* GdTiO3 (Pnma), (100) surface, 8.4 Å film: r2SCAN meta-GGA (remark: doubtful) VBM depth below vacuum 3.29 eV
* RhAlIn<sub>2</sub> (Pnma): DFT (PBEsol) D<sub>calc</sub> 7.801 g/cm3, ⟨d<sub>NN</sub>⟩ 2.580 angstrom, a 6.896 angstrom, In–neighbour distance averaged over the 12 closest atoms 3.064 angstrom, Al–neighbour distance averaged over the 12 closest atoms 3.108 angstrom
* L21 ZrAu<sub>2</sub>In, neutral interstitial oxygen, 32-atom supercell: BLYP DOS near E<sub>F</sub> (about ±0.4 eV) 0.411 states/eV per atom
* Ag<sub>4</sub>GaSnSb<sub>2</sub> (Pmm2): OFR2 cell volume per atom 20.7 Å³/atom
* WV<sub>2</sub>IrO<sub>8</sub> (Imm2), neutral oxygen vacancy (site 4 of 4), vs. pure elements, 36 atoms/cell: DFT (PBEsol) (remark: doubtful) energy of formation 4.05 eV
* Mg<sub>2</sub>Pb<sub>3</sub>GeSn<sub>2</sub>Se<sub>8</sub> (C2/m): PET-OMat-S (machine-learned potential) bulk modulus B<sub>0</sub> 50 GPa
* Bi<sub>2</sub>S<sub>2</sub>Te (R-3m): MACE-MPA-0+D3(BJ) (machine-learned potential) elastic tensor component C<sub>44</sub> 14.89 GPa, Poisson's ratio (Voigt–Reuss–Hill average) 0.258
* Y<sub>6</sub>MoO<sub>12</sub> (R-3), sulfur atom occupying an oxygen lattice site (next to 4 Y), 1 out of 36: r2SCAN0 calculated maximum bandgap in the neighbourhood of the Fermi energy 3.596 eV, calculated energy gap between occupied and unoccupied states 3.596 eV
* Fe<sub>5</sub>As (Cmmm): BEEF-vdW (remark: doubtful: it includes the strain energy of another functional's geometry) ΔE<sub>f</sub> 0.03 eV per atom
* AuSnSb<sub>2</sub> (I-42d), neutral interstitial oxygen, 32-atom supercell: r2SCAN meta-GGA DOS near E<sub>F</sub> (about ±0.4 eV) 0.396 states/eV per atom
* KIrSe2 (R-3m), (11-20) surface, 5.8 Å film: r2SCAN+SOC workfunction 3.47 eV
* Co<sub>5</sub>Ni<sub>2</sub>Ge<sub>4</sub> (P3m1), platinum atom occupying a cobalt lattice site (next to 7 Co, 6 Ge and 1 Ni), 1 out of 15: optPBE-vdW (remark: doubtful) total magnetization of the cell 9.263 μ_B
* BeHg<sub>2</sub>ZnSeTe<sub>3</sub> (Pm): HSE06 hybrid DFT cell volume per atom 28.6 Å³/atom
* hexagonal Mg<sub>3</sub>BN<sub>3</sub>, chromium atom occupying a magnesium lattice site (4-fold site), 1 out of 18: DFT (PBEsol) total magnetization of the cell 3.973 μ_B, highest spin moment of any atom 2.790 μ_B
* Sr2MgIr3Sb4 (P-4m2), neutral Sr vacancy, 30-atom cell, from the pure elements: MACE-MPA-0 (machine-learned potential) energy of formation 3.30 eV
* TiNbCSn (P-3m1), neutral niobium vacancy, 32-atom supercell: HSE06 hybrid DFT DOS near E<sub>F</sub> (about ±0.4 eV) 0.368 states/eV per atom
* Sc<sub>2</sub>V<sub>2</sub>GeSi (P4mm), hafnium atom occupying a scandium lattice site (5-fold site), 12.5% Hf-doped: DFT (PBEsol) a 3.701 angstrom, c-axis length 7.117 angstrom, average distance from the dopant site to its 5 nearest neighbors 2.737 angstrom, change in cell volume per atom -0.561 %
* L10 NiPt (P4/mmm): GAM DOS near E<sub>F</sub> (about ±0.4 eV) 1.339 states/eV per atom, spin polarisation near the Fermi level -62.42 %, highest spin moment of any atom 0.836 μ_B; vs measured: Ni0.5Pt0.5 (alloy, Fm-3m): ordered moment 0.28 μB (for Ni, magnetic diffuse neutron scattering)
* InGa<sub>3</sub>Al<sub>2</sub>N<sub>4</sub>P<sub>2</sub> (C2): r2SCAN meta-GGA cell volume per atom 14.5 Å³/atom
* Ti<sub>4</sub>IrCu, slab model of the (110) surface, thickness ~8 Å, Au replacing the outermost Cu atoms: HSE06 hybrid DFT calculated electronic band gap 0.00 eV
* Na4NiTeO6 (P-1), neutral O vacancy (site 3 of 6), 48-atom cell: SCAN+rVV10 total magnetization of the cell 8 μ_B, highest spin moment of any atom 1.659 μ_B
* Nb2MoGa2 (P4/mbm), (101) surface, 10.9 Å film: HSE06 hybrid DFT calculated electronic band gap 0.00 eV
* Ti<sub>4</sub>AuC<sub>2</sub>Sb (P-6m2), neutral gold vacancy, 32-atom supercell: DFT (PBEsol) DOS near E<sub>F</sub> (about ±0.4 eV) 0.671 states/eV per atom
* CuGa<sub>2</sub>AsTe<sub>2</sub> (F222): r2SCAN meta-GGA Voigt–Reuss–Hill shear modulus 33.03 GPa, E<sub>VRH</sub> 83.53 GPa, Poisson's ratio (Voigt–Reuss–Hill average) 0.265, polycrystalline longitudinal sound velocity 4.243 km s⁻¹, v<sub>t</sub> (polycrystal) 2.401 km s⁻¹, elastic Debye temperature θ<sub>D</sub> 269.2 K
* InAl<sub>2</sub>BP<sub>4</sub> (Pm): r2SCAN meta-GGA a 6.592 angstrom, lattice parameter b 3.766 angstrom, c-axis length 6.657 angstrom
* 1T-TiSSe, 2D sheet, number of layers: 1: rev-vdW-DF2 ΔE<sub>f</sub> -1.24 eV per atom
* CaAl2Se4, (100) film, about 7 Å thick (on the ordered crystal's own axes): HISS calculated electronic band gap 4.36 eV
* CaAuGa(1 1 0) surface (C2/m), 7.8 Å thick layer: LDA (VWN) DOS near E<sub>F</sub> (about ±0.2 eV) 0.709 states/eV per atom
* Sc<sub>4</sub>Ir<sub>3</sub>Ag(11-20) surface (R-3m), 6.8 Å thick layer: HSE06 hybrid DFT calculated electronic band gap 0.00 eV
* Mg2AgInTe4 (I-42m), Ge substituting for In, 1 in 4: r2SCAN meta-GGA substitution energy 1.73 eV
* Al<sub>7</sub>As<sub>5</sub>Sb<sub>2</sub> (I-4m2), neutral interstitial oxygen, vs. pure elements, 28 atoms/cell: PBEsol+D3 (remark: doubtful: it includes the strain energy of another functional's geometry) energy of formation -2.24 eV
* In3Ga2AsSb4 (C2), Si substituting for Ga (site 2 of 2), 1 in 6: DFT-LDA (remark: doubtful: it includes the strain energy of another functional's geometry) substitution energy 1.18 eV